CuZn2AlTe4 in #121, Pb atom occupying an Al lattice site (PbAl), 1 in 5
functional: r²SCAN
total magnetization of the cell: 1 μB
highest spin moment of any atom: 0.105 μB

IrCu7 in #225, Ag atom occupying a Cu lattice site (AgCu) (next to 10 Cu and 2 Ir), 1 in 28
functional: r2SCAN+SOC
DOS near E_F (about ±0.4 eV): 0.473 states/eV per atom

Lu2BiO2(101) surface in #139, 3.6 Å film
functional: r2SCAN+D3(BJ)-ATM
electron work function: 3.69 eV

BaSrSn3O8 in #8
functional: MACE-MPA-0 (machine-learned potential)
Voigt–Reuss–Hill shear modulus: 37.28 GPa
Young's modulus (Voigt–Reuss–Hill average): 99.08 GPa
highest Γ-point phonon frequency of the simulation cell: 573.8 cm-1
energy relative to the composition-weighted average of Ba2Sn3O8 and Sr2Sn3O8 in their C2/m forms: 8.223 meV atom⁻¹
Poisson's ratio (Hill): 0.329
longitudinal sound velocity v_l (polycrystalline): 5.099 km s⁻¹

UAsTe(100) surface in #129, 6.1 Å film
functional: LDA
magnetization M: 0.78 Bohr magnetons per atom

Sc2CF2 in R-3m, sheet, 1 layer
functional: SevenNet-l3i5+D3(BJ) (machine-learned potential)
heat of formation: -2.39 eV atom⁻¹

RhPd2Cu5 in #139
functional: PBEsol
bulk elastic modulus: 190 GPa

V7Rh in #229, Cu atom occupying a Rh lattice site (Cu_{Rh}), 1 in 4
functional: MACE-MPA-0 (machine-learned potential)
ΔE_sub: 1.60 eV

YRh4Si2 in P42/mnm, Ga substituting for Si, 1 in 8
functional: r²SCAN
DOS near E_F (about ±0.4 eV): 0.619 states/eV per atom

Hf2Ti3VN6 in #6, O atom occupying a N lattice site (O_{N}) (next to 2 Hf, 2 Ti and 2 V), 1 in 12
functional: PBEsol+DMFT
maximum long-time d-shell magnetic moment in the paramagnetic phase: 2.173 μB
largest equal-time local magnetic moment of any d shell: 2.547 μB

A15 Ti3Ir, Cu atom occupying a Ti lattice site (CuTi), 1 in 24
functional: r²SCAN
DOS near E_F (about ±0.4 eV): 1.151 states/eV per atom

Ti2TaCo3 in Imma, (001) surface, 11.8 Å film
functional: HSE06
electron work function: 4.50 eV

K4GaBr5 in I4, neutral Br vacancy (5-fold site), 30-atom cell, from the pure elements
functional: SevenNet-l3i5 (machine-learned potential)
remark: doubtful
formation enthalpy: 2.21 eV

ScTiPd2 in #123, neutral Ti-on-Sc antisite defect (TiSc), 32-atom cell, from the pure elements
functional: vdW-DF3-opt2
remark: doubtful: it includes the strain energy of another functional's geometry
formation enthalpy: 0.96 eV

chalcopyrite ZnSnAs2, Be atom occupying a Zn lattice site (BeZn), 1 in 8
functional: GW (G0W0 from r2SCAN)
calculated maximum bandgap in the neighbourhood of the Fermi energy: 0.716 eV
calculated energy gap between occupied and unoccupied states: 0.716 eV
experimental value: undoped ZnSnAs2 (I-42d): band gap = 0.7 eV (polycrystal, thermal gap from Arrhenius slope of high-temperature conductivity)

Ca3CoIn3Sn2 in #189, neutral In-on-Ca antisite defect (InCa), 27-atom cell, from the pure elements
functional: r2SCAN+rVV10
remark: doubtful: it includes the strain energy of another functional's geometry
formation enthalpy: 1.06 eV

SiGe7 in #8
functional: BLYP
calculated bandgap: 0.00 eV

CsLiFeS2 in Cmme, Br substituting for S, 1 in 12
functional: r2SCAN+rVV10
ΔE_sub: 0.60 eV

CoCu in R-3m, (10-11) surface, 8.5 Å film
functional: HISS
highest spin moment of any atom: 1.953 μB

Ti3PdAl2, slab cut parallel to the (100) plane, about 10 Å thick ({110} on the underlying tetragonal axes), with Ga for the outermost Al
functional: PBEsol+DMFT
maximum long-time d-shell magnetic moment in the paramagnetic phase: 0.621 μB
largest equal-time local magnetic moment of any d shell: 1.753 μB
quasiparticle mass renormalisation: 1.470

211 MAX phase V2AlC
functional: r²SCAN
unit-cell parameter a: 2.884 Å
lattice parameter c: 13.12 Å
experimental value: a = 2.91, c = 13.14 Å (powder, XRD)

Y3Si, slab cut parallel to the (010) plane, about 14 Å thick
functional: rev-vdW-DF2
electron work function: 3.05 eV

BeTlBr3(001) surface in #12, 16.3 Å film
functional: r2SCAN+rVV10
specific surface energy: 0.14 J/m2

TaVSi(100) surface in #129, 15.8 Å film
functional: r²SCAN
electron work function: 4.39 eV

Cu2CdSiTe3S in #7
functional: LDA
remark: doubtful: it includes the strain energy of another functional's geometry
energy relative to the composition-weighted average of Cu2CdSiS4 and Cu2CdSiTe4 in their Pmn21 forms: 22.79 meV atom⁻¹

LuZnSn2(100) surface in #129, 8.5 Å film
functional: LDA
electron work function: 4.19 eV

orthorhombic CaGeO3 perovskite
functional: r²SCAN
unit-cell parameter a: 5.286 Å
unit cell dimension b: 7.448 Å
lattice parameter c: 5.261 Å
experimental value: a = 5.261, b = 5.27, c = 7.447 Å (orthorhombic GdFeO3-type perovskite, single crystal, 300 K, Pbnm setting, single-crystal X-ray diffraction, on the paper's own axes)

ScGeSb3Te7 in #156, neutral Te vacancy (VTe) (site 7 of 7), 36-atom cell
functional: r2SCAN+rVV10
remark: doubtful
total magnetization of the cell: 0.222 μB
highest spin moment of any atom: 0.045 μB

RuCo2Ag(11-20) surface in #156, 3.9 Å film
functional: HSE06
magnetization M: 1.47 Bohr magnetons per atom

SrRhSn(100) surface in #129, 13.4 Å film
functional: r²SCAN
mean nearest-neighbor separation: 2.777 Å
z_max − z_min of the slab's atomic positions: 11.99 Å
shortest nearest-neighbor distance: 2.567 Å

Y2Pt5Si2 in #123, neutral Si vacancy (VSi), 36-atom cell, from the pure elements
functional: PBEsol
formation enthalpy: 2.42 eV

ZrTiN(001) surface in #12, 19.7 Å film
functional: r²SCAN
electron work function: 3.76 eV